DFT results

When ordered Ge₀.₇Si₀.₃ [#160] (+0.5% equibiaxial strain in (11-20)) is calculated with Tersoff (force field), the energy difference ΔE with respect to the unstrained lattice is 0.625 meV/atom and the mean in-plane stress (negative in compression) is 0.910 GPa.
We ran MEAM (force field) on Co2Cu [P-3m1] (+2% biaxial strain in the (0001) plane, other dimensions held) and found that its energy difference ΔE with respect to the unstrained lattice is 11.97 meV/atom and its mean in-plane stress (negative in compression) is 7.961 GPa.
When Pb3Sn3S5Se [Cm] (-4.5% biaxial strain in the (001) plane) is calculated with DFT (LDA), the V/N is 23.4 Å^3/atom.
We ran MACE-MPA-0 (machine-learned potential) on WMoN2 [P-3m1] (-1% biaxial strain in the (10-10) plane) and found that its energy difference ΔE with respect to the unstrained lattice is 5.264 meV/atom and its mean in-plane stress (negative in compression) is -8.529 GPa.
We ran LAK on W₃NbGeSi₇ [#8] (remark: doubtful: it includes the strain energy of another functional's geometry) and found that its formation energy is -0.20 eV/atom.
We ran DFT-r2SCAN on LiH₂N [#138] and found that its calculated band gap is 3.97 eV.
We ran DFT-PBEsol on A15 Nb₃Sb (+1% equibiaxial strain in (111)) and found that its calculated band gap is 0.00 eV. Experimentally, unstrained Nb3Sb (Pm-3n) has a band gap of 0 eV (a metal, no gap).
When Ca₂SnZrO₆ [#225] (pressure: 15 GPa) is calculated with rigid-ion Morse (force field), the lowest Γ-point phonon frequency excluding acoustic modes (imaginary reported as negative) is -254.9 cm^-1.
When ordered MgS₀.₂₅Se₀.₂₅Te₀.₅ [#111] is calculated with DFT (LDA), the formation energy is -1.03 eV/atom.
When RhCo₃ [#166] is calculated with PET-OMat-S (machine-learned potential) (remark: without LO-TO splitting), the maximum zone-center phonon frequency (no LO-TO splitting) is 253 cm^-1.
We ran DFT-PBE on IrPd2Ni5Si8 [Pm] (+0.75% uniaxial strain along [100]) and found that its V/N is 13.3 Å^3/atom.
When ordered Ca₀.₅Sr₀.₅HfO₃ [#25] is calculated with HSE03, the calculated minimum vertical band gap is 5.463 eV.
We ran DFT-PBE on BiScO₃ [#99] and found that its calculated band gap is 1.24 eV.
We ran DFT-PBEsol on MnRuPtNi₉ [#99] and found that its DOS near E_F (about ±0.4 eV) is 1.496 states/eV per atom, its spin polarization ratio near the Fermi energy is -5.66 % and its maximum site-projected spin moment is 3.164 μ_B.
We ran DFT-r2SCAN on rock-salt ZrN and found that its V/N is 12.1 Å^3/atom. In the lab, it shows a volume of 11.99 Å³/atom (diffraction).
We ran DFT-r2SCAN on rock-salt SnSb [#225] and found that its DOS near E_F (about ±0.2 eV) is 0.385 states/eV per atom, its mean carrier speed at the Fermi energy is 14.47 10⁵ m/s, its Voigt–Reuss–Hill shear modulus is 31.17 GPa, its VRH-averaged elastic modulus E is 79.24 GPa, its elastic stiffness coefficient c11 is 132.8 GPa and its elastic stiffness coefficient c12 is 20.08 GPa.
We ran PET-OMAD-S (machine-learned potential) on ordered Si₁.₅Ge₀.₅C [#119] (-1.5% equibiaxial strain in (001)) and found that its V/N is 13.0 Å^3/atom.
When SeF4 [P212121] is calculated with PBE+D3(BJ), the harmonic mean of the directional hole effective masses is 1.442 mₑ.
When a sheet of SnIn2Te4 is calculated with DFT-PBE (remark: without LO-TO splitting), the maximum zone-center phonon frequency (no LO-TO splitting) is 150 cm^-1.
We ran PBE+D3(BJ) on ordered InSe₀.₇₅S₀.₂₅ [#156] (+1.5% (0001) biaxial strain, out-of-plane dimension fixed) and found that its ⟨d_NN⟩ is 2.639 Å, its smallest first-neighbour distance of selenium is 2.659 Å and its maximum first-shell bond length around selenium is 2.662 Å.
We ran DFT-PBEsol on wurtzite InP [#186] and found that its Debye characteristic temperature from elastic data is 291.9 K. In the lab, InP (F-43m) shows a Debye temperature of 425 K.
We ran DFT-HSE06 on B₃P₂N [#36] and found that its calculated minimum vertical band gap is 1.750 eV.
We ran DFT-PBE on TaNb₅P₆ [#44] (+1.2% equibiaxial strain in (010)) and found that its V/N is 16.2 Å^3/atom.
We ran rev-vdW-DF2 on B₂NP [#187] and found that its harmonic mean of the directional hole effective masses is 0.123 mₑ, its Voigt–Reuss–Hill shear modulus is 45.39 GPa, its VRH-averaged elastic modulus E is 117.1 GPa, its elastic stiffness coefficient c11 is 439.1 GPa and its elastic stiffness coefficient c12 is 228.1 GPa.
When Sc4AlBN6 [P3m1] is calculated with DFT-r2SCAN, the average electron effective mass is 0.35 mₑ.
When Al4PAs3 [Pm] is calculated with PET-OMAD-S (machine-learned potential), the formation energy is -0.46 eV/atom.
When Pd₂HgAg [#12] (+1% equibiaxial strain in (010)) is calculated with MACE-MPA-0 (machine-learned potential), the energy difference ΔE with respect to the unstrained lattice is 1.700 meV/atom and the mean in-plane stress (negative in compression) is 1.573 GPa.
We ran DFT-PBEsol on rock-salt HfN [#225] (-1.5% (001) biaxial strain, out-of-plane dimension fixed) and found that its DOS near E_F (about ±0.2 eV) is 0.291 states/eV per atom, its mean carrier speed at the Fermi energy is 11.16 10⁵ m/s, its energy difference ΔE with respect to the unstrained lattice is 13.10 meV/atom and its mean in-plane stress (negative in compression) is -12.71 GPa.
We ran DFT-PBEsol on SiPb [#186] (pressure: 2 GPa) and found that its V/N is 28.3 Å^3/atom.
We ran DFT-PBE on TiSi₂O₆ [#5] (-1.5% equibiaxial strain in (001)) and found that its lattice parameter along the a axis is 9.337 Å, its unit cell dimension b is 4.983 Å, its c-axis length is 5.791 Å, its ρ is 2.466 g cm⁻³, its ⟨d_NN⟩ is 1.652 Å and its smallest first-neighbour distance of oxygen is 1.630 Å.
We ran GFN1-xTB (tight binding) on 19H-SiC ([0001] axis strained uniaxially by +3%) and found that its average electron effective mass is 0.62 mₑ. Experimentally, unstrained SiC (phase not stated) has an electron mass of 0.6 m_e (mean value).
When In3AlP4 [Amm2] (+2% uniaxial strain along [010]) is calculated with DFT-PBE, the V/N is 25.1 Å^3/atom.